Calculated properties

Calculations on SnSi7Ge8 (I-4m2, tetragonal) with DFT (r2SCAN) yield a lattice parameter along the a axis of 7.945 Å and a unit-cell parameter c of 11.23 Å.

Calculations on Ta-site Ti in TaNbCr4 (F-43m, cubic) (substituted fraction x = 1/4) with DFT (PBEsol) yield a lattice parameter along the a axis of 6.851 Å, a ⟨dNN⟩ (dopant site, 16-fold coordination) of 2.861 Å and a ΔV/V (per-atom volumes) of -0.443 %.

With DFT (PBEsol), we obtain for Al-site Ni in CuPt-ordered GaAlAs2 (substituted fraction x = 1/7) a lattice parameter along the a axis of 3.989 Å, a unit-cell parameter c of 19.55 Å, a ⟨dNN⟩ (dopant site, 4-fold coordination) of 2.308 Å and a ΔV/V (per-atom volumes) of -1.361 %.

Calculations on N-site C (next to 1 Hf, 2 Ti and 3 Zr) in HfZr4Ti2N7 (Cm, monoclinic) (x_C = 7.14%) with DFT (r2SCAN) yield a lattice parameter along the a axis of 13.88 Å, a unit-cell parameter b of 3.181 Å, a unit-cell parameter c of 7.801 Å, a ⟨dNN⟩ (dopant site, 6-fold coordination) of 2.224 Å and a ΔV/V (per-atom volumes) of 0.594 %.

With DFT (PBE), we obtain for AgBiCr2O8 (I-4, tetragonal) a lattice parameter along the a axis of 5.129 Å, a unit-cell parameter c of 11.83 Å, a density of 5.858 g/cc, an average nearest-neighbour interatomic distance of 1.808 Å and an average distance between Cr and its 4 nearest neighbours of 1.669 Å. Experimentally, it has a = 5.106, c = 11.909 Å (diffraction).

With rev-vdW-DF2, we obtain for CrSiTe3 (R-3, rhombohedral) a lattice parameter along the a axis of 6.813 Å, a unit-cell parameter c of 20.41 Å, a density of 5.620 g/cc, an average nearest-neighbour interatomic distance of 2.540 Å and a mean layer spacing of 6.805 Å. When it is measured, a = 6.758 Å (hexagonal) and the density is 5.621 g/cm³ (hexagonal, calculated from X-ray cell).

With DFT (PBE), we obtain for HfNbC2 (P-6m2, hexagonal) a lattice parameter along the a axis of 3.210 Å, a unit-cell parameter c of 5.313 Å, a density of 10.35 g/cc, an average nearest-neighbour interatomic distance of 2.265 Å and a shortest interatomic distance d_min of 2.249 Å.

With DFT (PBEsol), we obtain for Ge-site Ga (6-fold site) in MgGeO3 (Cm, monoclinic) (substituted fraction x = 1/6) a lattice parameter along the a axis of 12.64 Å, a unit-cell parameter b of 2.988 Å, a unit-cell parameter c of 5.954 Å, a ⟨dNN⟩ (dopant site, 6-fold coordination) of 2.037 Å and a ΔV/V (per-atom volumes) of 1.035 %.

Calculations on calcite-type GaBO3 (R-3c) with DFT (r2SCAN) yield a lattice parameter along the a axis of 4.572 Å and a unit-cell parameter c of 14.20 Å. In the lab, GaBO3 (R-3c) shows a = 4.571, c = 14.192 Å (single crystal, 293 K, single-crystal X-ray diffraction).

With DFT (PBEsol), we obtain for O-site F (site 3 of 3) in Sn3GeO8 (Immm, orthorhombic) (substituted fraction x = 1/16) a lattice parameter along the a axis of 6.314 Å, a unit-cell parameter b of 6.755 Å, a unit-cell parameter c of 6.651 Å, a ⟨dNN⟩ (dopant site, 3-fold coordination) of 2.189 Å and a ΔV/V (per-atom volumes) of 3.169 %.

Calculations on N-site O (site 2 of 6) in InScN2 (Cm, monoclinic) (substituted fraction x = 1/18) with DFT (PBEsol) yield a lattice parameter along the a axis of 12.51 Å, a unit-cell parameter b of 3.541 Å, a unit-cell parameter c of 8.240 Å, a ⟨dNN⟩ (dopant site, 4-fold coordination) of 2.190 Å and a ΔV/V (per-atom volumes) of 0.683 %.

With DFT (PBEsol), we obtain for WMoSi4 (C2/m) a lattice parameter along the a axis of 8.444 Å, a unit-cell parameter b of 3.195 Å, a unit-cell parameter c of 6.390 Å, a density of 8.160 g/cc, an average nearest-neighbour interatomic distance of 2.590 Å and a conventional-cell β of 112.2 deg.

With DFT (PBE), we obtain for Al-site Si (site 3 of 7) in Ti4NiAl11 (P4mm, tetragonal) (x_Si = 9.09%) a lattice parameter along the a axis of 3.867 Å, a unit-cell parameter c of 16.33 Å, a ⟨dNN⟩ (dopant site, 12-fold coordination) of 2.789 Å and a ΔV/V (per-atom volumes) of -1.490 %.

Calculations on Cu3Al5 (Pm, monoclinic) with DFT (PBE) yield a lattice parameter along the a axis of 4.580 Å, a unit-cell parameter b of 2.792 Å, a unit-cell parameter c of 9.207 Å and a conventional-cell β of 100.3 deg.

Calculations on Pd-site Li in C15 Laves phase BaPd2 (substituted fraction x = 1/16) with DFT (r2SCAN) yield a lattice parameter along the a axis of 8.030 Å, a ⟨dNN⟩ (dopant site, 6-fold coordination) of 2.792 Å and a ΔV/V (per-atom volumes) of 0.404 %.

Calculations on TiO2 (P6_222, hexagonal) with DFT (PBEsol) yield a lattice parameter along the a axis of 5.708 Å, a unit-cell parameter c of 6.271 Å, a density of 2.249 g/cc, an average nearest-neighbour interatomic distance of 1.807 Å and a shortest interatomic distance d_min of 1.807 Å. Experiment gives TiO2 (phase not stated) a density of 4.24 g/cm³ (ceramic, true density).

Calculations on Sn-site Sb in Si4Sn3Ge (P-43m, cubic) (x_Sb = 8.33%) with DFT (r2SCAN) yield a lattice parameter along the a axis of 5.906 Å, a ⟨dNN⟩ (dopant site, 4-fold coordination) of 2.622 Å and a ΔV/V (per-atom volumes) of 0.403 %.

With DFT (r2SCAN), we obtain for Se-site As in NaCl-type CaSe (substituted fraction x = 1/16) a lattice parameter along the a axis of 5.949 Å, a ⟨dNN⟩ (dopant site, 6-fold coordination) of 2.984 Å and a ΔV/V (per-atom volumes) of 0.320 %.

With DFT (r2SCAN), we obtain for ZrOSe (P4/nmm, tetragonal) a lattice parameter along the a axis of 3.675 Å and a unit-cell parameter c of 6.676 Å.

With DFT (PBEsol), we obtain for In substituting for Zn in PdZnAl4 (R-3m) (1 in 4) a lattice parameter along the a axis of 4.204 Å, a unit-cell parameter c of 20.76 Å, a ⟨dNN⟩ (dopant site, 8-fold coordination) of 2.755 Å and a ΔV/V (per-atom volumes) of 3.164 %.

Calculations on S-site vanadium in SrSO3 (P2_1/m, monoclinic) (substituted fraction x = 1/6) with DFT (PBEsol) yield a lattice parameter along the a axis of 4.299 Å, a unit-cell parameter b of 5.357 Å, a unit-cell parameter c of 6.378 Å, a ⟨dNN⟩ (dopant site, 3-fold coordination) of 1.705 Å and a ΔV/V (per-atom volumes) of 1.680 %.

Calculations on Au-site Zn in purple plague (AuAl2) (Fm-3m, cubic) (substituted fraction x = 1/16) with DFT (r2SCAN) yield a lattice parameter along the a axis of 6.004 Å, a ⟨dNN⟩ (dopant site, 8-fold coordination) of 2.573 Å and a ΔV/V (per-atom volumes) of -0.285 %.

Calculations on Ti2VN3 (I4/mmm, tetragonal) with DFT (r2SCAN) yield a lattice parameter along the a axis of 2.966 Å and a unit-cell parameter c of 12.62 Å.

With DFT (r2SCAN), we obtain for AlBAs2 (I2_12_12_1, orthorhombic) a lattice parameter along the a axis of 5.247 Å, a unit-cell parameter b of 5.360 Å and a unit-cell parameter c of 20.45 Å.